Calculated properties

r2SCAN predicts that Nb$_{2}$Bi$_{2}$PbO$_{9}$ (Cmc2$_{1}$, orthorhombic) has a calculated nonpolar reference bandgap of 1.71 eV. r2SCAN+rVV10 predicts that ZnCa$_{2}$BaSe$_{4}$ (Cmcm, orthorhombic) has a Δa/a (%) per 1% ΔV/V of 0.29, a percent change in lattice parameter b per 1% change in volume of 0.32 and a relative change in cell parameter c (%) for a relative volume change of 1% of 0.40. r2SCAN predicts that MnCrVSe4 (Cm) (at 300 K) has a median heat-carrier MFP of 20 nm, a median heat-carrier speed of 2.2 km/s and a τ$_{median}$ of heat-conducting phonons of 8.6 ps. r2SCAN predicts that AlGaS$_{3}$ (Cc, monoclinic) has a Ga phonon band center of 179 1/cm, an Al phonon band center of 326 1/cm and a S phonon band center of 260 1/cm. r2SCAN predicts that forsterite (Mg$_{2}$SiO$_{4}$) (Pnma, orthorhombic) has a centre wavenumber of the strongest Raman band of 825 1/cm, a percentage contribution of the strongest mode to the total integrated Raman intensity of 40, a scattering efficiency of the most intense Raman band of 24 ×10⁻⁹ per cm per sr, a total Raman scattering efficiency of 59 ×10⁻⁹ per cm per sr and an average ion-clamped dielectric constant of 2.72. r2SCAN gives NaGeNbO5 (P21/c) an electron polaron coupling constant α of 3.27, an electron polaron binding energy of 259 meV, an electron effective mass including polaronic renormalisation of 2.9 m0, a valence-band Fröhlich constant of 5.53 and an average ħω_LO of 76 meV. r2SCAN with spin–orbit coupling predicts that hole carriers in β-SeO$_{2}$ (Pmc2$_{1}$, orthorhombic) has a maximum power factor divided by relaxation time at 300 K of 6.9 ×10¹⁰ W/(m K² s), a maximum power factor divided by relaxation time at 600 K of 19 ×10¹⁰ W/(m K² s) and a maximum power factor divided by relaxation time at 900 K of 27 ×10¹⁰ W/(m K² s). r2SCAN with spin–orbit coupling predicts that Zn$_{2}$HgTe$_{3}$ (Cc, monoclinic) (remark: The undoped crystal's own electrons and holes change the coefficient by 10 μV/K or more up to 10¹⁸ per cm³ at 900 K, and the second set's often at heavier doping and lower temperature too. Those values hang on the gap, and on giving electrons and holes the same relaxation time. r2SCAN usually makes a gap too narrow. HSE06 gives these bands a gap of 1.14 eV) has a ratio of electrical conductivity to relaxation time along the highest-conductivity axis at 600 K without doping of 0.0024 ×10¹⁸ per Ω m s, a ratio of electrical conductivity to relaxation time along the highest-conductivity axis at 900 K without doping of 0.046 ×10¹⁸ per Ω m s, a second-largest eigenvalue of the σ/τ tensor at zero doping and 600 K of 0.0023 ×10¹⁸ per Ω m s, a second-largest eigenvalue of the σ/τ tensor at zero doping and 900 K of 0.044 ×10¹⁸ per Ω m s, an undoped σ/τ along the least conducting axis at 600 K of 0.0022 ×10¹⁸ per Ω m s and an undoped σ/τ along the least conducting axis at 900 K of 0.042 ×10¹⁸ per Ω m s. r2SCAN predicts that NbPbS$_{2}$ (P6$_{3}$/mmc, hexagonal) has a calculated VBM–CBM gap of 0.00 eV. r2SCAN gives Ti$_{8}$GeSi$_{7}$ (P$\bar{1}$, triclinic) (T = 300 K) a median heat-carrier MFP of 80 nm, a median heat-carrier speed of 4.2 km/s and a τ$_{median}$ of heat-conducting phonons of 17 ps. r2SCAN gives Zr$_{2}$ScN$_{3}$ (Immm, orthorhombic) a plasma frequency of 6.9 eV, an rms Fermi velocity of 0.93 ×10⁶ m/s, a ħω_ln of 37 meV, a ħω̄_2 of 44 meV, a product λ⟨ω²⟩ of electron-phonon coupling strength and mean-square phonon energy of 1000 meV² and a phonon energy at 50% of the integrated e-ph coupling strength λ of 35 meV. HSE06 with spin–orbit coupling gives hole carriers in NiTaB$_{2}$ (Pnma, orthorhombic) a S (600 K, doping 1e+18 cm⁻³) of 8 uV/K, a S (600 K, doping 1e+19 cm⁻³) of 8 uV/K, a S (600 K, doping 1e+20 cm⁻³) of 8 uV/K and a S (600 K, doping 1e+21 cm⁻³) of 11 uV/K. r2SCAN gives AgAuF5 (P-1) (remark: has imaginary modes) a minimum phonon frequency (negative if imaginary) of -21 1/cm, a phonon cut-off frequency ν$_{max}$ of 617 1/cm and a highest zone-center longitudinal optical phonon frequency of 617 1/cm. r2SCAN predicts that Zn$_{3}$Pt (I4/mmm, tetragonal) has a mean atomic volume of 13.9 Å^3/atom. HSE06 with spin–orbit coupling gives electron transport in wurtzite-derived Zn$_{2}$PN$_{3}$ a maximum power factor divided by relaxation time at 300 K of 2.4 ×10¹⁰ W/(m K² s), a maximum power factor divided by relaxation time at 600 K of 6.6 ×10¹⁰ W/(m K² s) and a maximum power factor divided by relaxation time at 900 K of 12 ×10¹⁰ W/(m K² s). r2SCAN+rVV10 gives CrAlS$_{3}$ (Cmc2$_{1}$, orthorhombic) an rms vibrational amplitude of aluminum along a single axis at T = 298 K of 0.092 Å, an rms vibrational amplitude of chromium along a single axis at T = 298 K of 0.079 Å and an rms vibrational amplitude of sulfur along a single axis at T = 298 K of 0.088 Å. r2SCAN+rVV10 predicts that Sr$_{3}$BaTe$_{4}$ (Pm$\bar{3}$m, cubic) (T = 600 K) has a frequency at 50% cumulative lattice thermal conductivity of 48 1/cm and a frequency at 90% cumulative lattice thermal conductivity of 81 1/cm. r2SCAN predicts that scheelite SrWO4 (I41/a) has a phonon free energy at 50 K of 66 meV per atom, a phonon free energy at 100 K of 64 meV per atom, a phonon free energy at 200 K of 51 meV per atom, a phonon free energy at 298 K of 31 meV per atom, a phonon free energy at 600 K of -67 meV per atom and a phonon free energy at 1000 K of -252 meV per atom. r2SCAN predicts that SnIn$_{2}$O$_{5}$ (Cmcm, orthorhombic) (T = 300 K) has a κ$_{L}$,a of 8.1 W/mK, a lattice contribution to the b-axis thermal conductivity of 6.5 W/mK and a lattice part of the thermal conductivity along c of 11 W/mK. r2SCAN predicts that PtCeBa$_{2}$O$_{6}$ (Fm$\bar{3}$m, cubic) (T = 600 K) has a third- to second-order force ratio F$_{3}$/F$_{2}$ in percent at classical thermal displacements of 20, a four-phonon percentage of the total scattering rate of heat-carrying phonons of 24 and a percentage contribution of tunneling to thermal conductivity of 17. r2SCAN predicts that AlZn$_{5}$Sc$_{2}$ (Amm2, orthorhombic) has a Drude plasma frequency in the a direction of 4.8 eV, a b-axis plasma energy of 4.2 eV and a ħω_p,c of 4.9 eV. r2SCAN predicts that MgS (R3m, rhombohedral) has a peak electromechanical coupling k² of the shear thickness mode of 5.4 %, a thin-film piezo coefficient e31f (max.) of 0.37 C/m² and a largest energy harvesting figure of merit e$_{31}$,f²/ε of 2.4 GPa. r2SCAN predicts that SrCaGa2Si2 (P63/mmc) has a temperature coefficient of resistivity at 300 K of 0.35 % per K, a resistivity ρ at T = 77 K of 23 micro-ohm cm, a lowest 8 nm nanowire resistivity among the three axes at 300 K of 130 micro-ohm cm, a current-weighted MFP at 300 K of 2.4 nm, a Drude momentum relaxation time at 300 K of 4.4 fs and a κ$_{el}$ at 300 K from the Wiedemann–Franz relation of 6.4 W/mK. r2SCAN predicts that CuTaS3 (Pnma) has a mean atomic volume of 19.9 Å^3/atom. Measurements on it find a volume of 19.80 Å³/atom (diffraction). r2SCAN+rVV10 gives ZrSe$_{2}$S (P2$_{1}$/m, monoclinic) (T = 300 K) a κ$_{L}$,a of 6.3 W/mK, a lattice contribution to the b-axis thermal conductivity of 14 W/mK and a lattice part of the thermal conductivity along c of 1.3 W/mK. r2SCAN predicts that Au$_{2}$CaF$_{8}$ (P4/mcc, tetragonal) has a high-frequency dielectric constant of 2.42, an ionic permittivity of 1.93, a RI of 1.56, an optical anisotropy Δn of 0.051, a below-bandgap Fresnel reflectance of 0.047 and an electronic polarizability volume of 13.6 Å³ per formula unit. r2SCAN+rVV10 gives Mo$_{2}$TiSe$_{4}$S$_{2}$ (P3m1, trigonal) (remark: has imaginary modes; may be too low, without LO-TO splitting) a phonon cut-off frequency ν$_{max}$ of 415 1/cm. r2SCAN+U and HSE06 predicts that V$_{6}$BaO$_{11}$ (Cmcm, orthorhombic) has a wavenumber ν̃ of the most intense IR line of 386 1/cm, an IR intensity of the most intense mode of 3130 km/mol, a combined IR intensity of all vibrational modes of 19694 km/mol and a highest LO frequency of the IR-active modes of 740 1/cm. r2SCAN+U predicts that orthorhombic perovskite UNaO$_{3}$ (T = 300 K) has a frequency at 50% cumulative lattice thermal conductivity of 60 1/cm and a frequency at 90% cumulative lattice thermal conductivity of 265 1/cm. r2SCAN with spin–orbit coupling gives electrons in BeCN2 (I-4m2) a S (300 K, doping 1e+18 cm⁻³) of -558 uV/K, a S (300 K, doping 1e+19 cm⁻³) of -361 uV/K, a S (300 K, doping 1e+20 cm⁻³) of -175 uV/K and a S (300 K, doping 1e+21 cm⁻³) of -55 uV/K. HSE06 with spin–orbit coupling gives rock salt PbPo an intrinsic charge-carrier density (n$_{i}$, 300 K) of 1.9e+19 cm⁻³, an intrinsic charge-carrier density (n$_{i}$, 600 K) of 5.1e+19 cm⁻³ and an intrinsic charge-carrier density (n$_{i}$, 900 K) of 9.9e+19 cm⁻³. r2SCAN gives LiMgPdSn-type CoFeMnSi an average linear CTE at 1000 K of 10.4 10⁻⁶/K and an average linear CTE at 1300 K of 10.6 10⁻⁶/K.